First-principles data

At the r²SCAN level, Hf3 P4 Ti1 (P3m1, no. 156) shows a density of 8.480 g/cm³, a mean distance to the nearest neighbour of 2.548 Å, a lattice constant a of 3.626 Å, a lattice constant c of 12.17 Å and a mean distance from the Ti site to its 6 nearest neighbours of 2.529 Å.
At the HSE level, Co1 Mo3 Rh4 (Cmm2, no. 35) shows a calculated band gap of 0.00 eV.
According to GGA-PBEsol, Ag1 Al3 In1 Ru2 (Amm2, no. 38) (+3.6% biaxial strain in the (001) plane, other dimensions held) has a density of states within about 0.4 eV of the Fermi level of 0.470 states/eV per atom, an energy relative to the unstrained cell of 35.64 meV/atom and a mean in-plane stress, positive in tension of 9.518 GPa.
At the r2SCAN+D3(BJ) level, S8 Sn3 Ti1 (P3m1, no. 156) shows a volume of 22.2 Å³ per atom.
At the HSE level, SrSnO3 (Imma) (+3.6% uniaxial strain along [010]) shows a longest distance from Sn to its first shell of neighbours of 2.122 Å and a mean transverse strain of -0.823 %.
At the r²SCAN level, Ba1 Cu1 Fe1 Lu1 O5 (P4mm, no. 99) (remark: not the ground state) shows a lattice constant a of 3.849 Å, a lattice constant c of 7.718 Å, a density of 7.432 g/cm³ and a mean distance to the nearest neighbour of 2.062 Å. In the lab, Ba1 Cu1 Fe1 Lu1 O5 (P4mm) shows a = 3.857, c = 7.646 Å (powder XRD).
According to r²SCAN, Ag1 As1 Sr1 (P-6m2, no. 187) has a density of states within about 0.2 eV of the Fermi level of 0.117 states/eV per atom, a shear modulus (Hill average) of 30.26 GPa, a Young's modulus (Hill average) of 76.68 GPa, an elastic constant C11 of 124.8 GPa, an elastic constant C12 of 52.56 GPa and an elastic constant C13 of 17.51 GPa.
According to HSE, Fe1 Re7 (Fm-3m, no. 225) (on the lattice of Mn7Fe) has a magnetic moment of 0.00 μB per atom.
According to GGA-PBEsol, Rh1 W1 (Pmma, no. 51) has a volume of 14.4 Å³ per atom.
At the GGA-PBEsol level, As4 Ga6 In1 Sb3 (Cm, no. 8) shows a formation energy of -0.19 eV per atom.
At the PBEsol+D3(BJ) level, Bi2 Cd1 O4 (C2/m, no. 12) (remark: doubtful) shows an electron effective mass of 0.85 electron masses.
According to PET-MAD-S 1.6 (machine-learned potential), Ag1 Pt2 Sn4 (R-3m, no. 166) has an elastic constant C44 of 24.58 GPa, a Poisson's ratio (Hill average) of 0.348, a longitudinal speed of sound in a polycrystal of 3.383 km/s, a transverse speed of sound in a polycrystal of 1.633 km/s and an elastic Debye temperature of 194.1 K.
According to GGA-PBEsol, O6 Te1 W1 (Cmmm, no. 65) (+0.8% biaxial strain in the (100) plane) has an electron effective mass of 0.38 electron masses.
According to SevenNet-0 (machine-learned potential), Ca2 Lu1 O6 Ru1 (C2/m, no. 12) has a shear modulus (Hill average) of 57.27 GPa, a Young's modulus (Hill average) of 151.8 GPa, a Poisson's ratio (Hill average) of 0.326, a longitudinal speed of sound in a polycrystal of 6.175 km/s, a transverse speed of sound in a polycrystal of 3.139 km/s and an elastic Debye temperature of 446.3 K.
According to MS-PBEl, C1 Ta6 (P-31m, no. 162) has a calculated band gap of 0.00 eV.
At the r²SCAN level, Mg1 Ni1 Sc2 (P4/mmm, no. 123) shows a density of states within about 0.2 eV of the Fermi level of 0.719 states/eV per atom and a mean Fermi velocity of 4.194 10⁵ m/s.
At the r²SCAN level, Mn1 O8 Sn2 Ta1 (Cmmm, no. 65) shows a density of states within about 0.4 eV of the Fermi level of 0.119 states/eV per atom, a spin polarisation near the Fermi level of 100 % and a largest spin moment on one atom of 3.483 μB.
According to GGA-PBEsol, O3 Ti2 (Ia-3, no. 206) (on the lattice of Mn2O3) has a bulk modulus of 218 GPa. Experimentally, unstrained O3 Ti2 (R-3c) has a bulk modulus of 207.6 GPa (adiabatic).
At the TPSS level, Al1 In2 N2 P1 (P3m1, no. 156) shows a calculated band gap of 0.00 eV.
At the r²SCAN level, N5 O1 V6 (I4/mmm, no. 139) (on the lattice of Nb6ON5) shows a magnetic moment of 0.43 μB per atom.
At the SevenNet-0 (machine-learned potential) level, Hg4 Mg1 Se2 Te3 (C2/m, no. 12) shows a formation energy of -0.23 eV per atom.
At the evGW0@r2SCAN level, CuAu-ordered CuInS2 (-0.8% biaxial strain in the (001) plane) shows an onset of strong absorption (10 per μm) of 2.118 eV, a reflectance at 589 nm of 25.49 %, a refractive index at 589 nm of 2.961, an extinction coefficient at 589 nm of 0.455, a refractive index at 193 nm of 2.552 and an extinction coefficient at 193 nm of 1.788. Measurements on unstrained CuInS2 (chalcopyrite, I-42d) find a refractive index of 2.6.
At the PET-MAD-S 1.6+D3(BJ) (machine-learned potential) level, Cs2SnBr4I2 (I4/mmm) shows an elastic constant C44 of 11.07 GPa, a Poisson's ratio (Hill average) of 0.297, a longitudinal speed of sound in a polycrystal of 2.230 km/s, a transverse speed of sound in a polycrystal of 1.199 km/s and an elastic Debye temperature of 118.7 K.
At the TM level, As2 Fe1 V1 (Pmc21, no. 26) (spins up-down-up-down) shows a calculated band gap of 0.00 eV.
According to r²SCAN, Pt1 S3 Se1 Sn1 (Pm, no. 6) has a hole mass (harmonic mean over directions) of 0.635 m_e and a median energy of the optical transitions of 3.806 eV.
According to r²SCAN, Ag4 Au5 Sb1 (P3m1, no. 156) (at 8 GPa) has a lattice constant a of 4.451 Å, a lattice constant c of 11.16 Å, a density of 13.34 g/cm³, a mean distance to the nearest neighbour of 2.685 Å, a shortest distance from Sb to its first shell of neighbours of 2.725 Å and a longest distance from Sb to its first shell of neighbours of 3.212 Å.
At the HSE level, Ca1 Co1 Ge2 Pd1 (I-4m2, no. 119) shows a calculated band gap of 0.00 eV.
At the HSE06+D3(BJ) level, C4H9PO4S (Pc, no. 7) (+2% uniaxial strain along [001]) shows a calculated band gap of 5.40 eV.
According to MACE-MPA-0 (machine-learned potential), Ag1 La1 O1 (P4/nmm, no. 129) has a lowest optical phonon at the zone centre (negative if imaginary) of 50.08 cm⁻¹.
At the r²SCAN level, Al1 Eu2 Zn7 (P-4m2, no. 115) (+2% uniaxial strain along [110], other dimensions held) (remark: doubtful) shows a density of states within about 0.2 eV of the Fermi level of 0.944 states/eV per atom.
At the r²SCAN level, Ag3TeSe4 (Cmmm) (+1% uniaxial strain along [001], other dimensions held) shows a mean distance to the nearest neighbour of 2.801 Å, a shortest distance from Te to its first shell of neighbours of 2.804 Å and a longest distance from Te to its first shell of neighbours of 2.818 Å.
At the r²SCAN level, Ca3 N6 W2 (I4/mmm, no. 139) (+2% biaxial strain in the (001) plane, other dimensions held) shows a mean distance to the nearest neighbour of 2.071 Å, a shortest distance from W to its first shell of neighbours of 1.805 Å and a longest distance from W to its first shell of neighbours of 2.022 Å.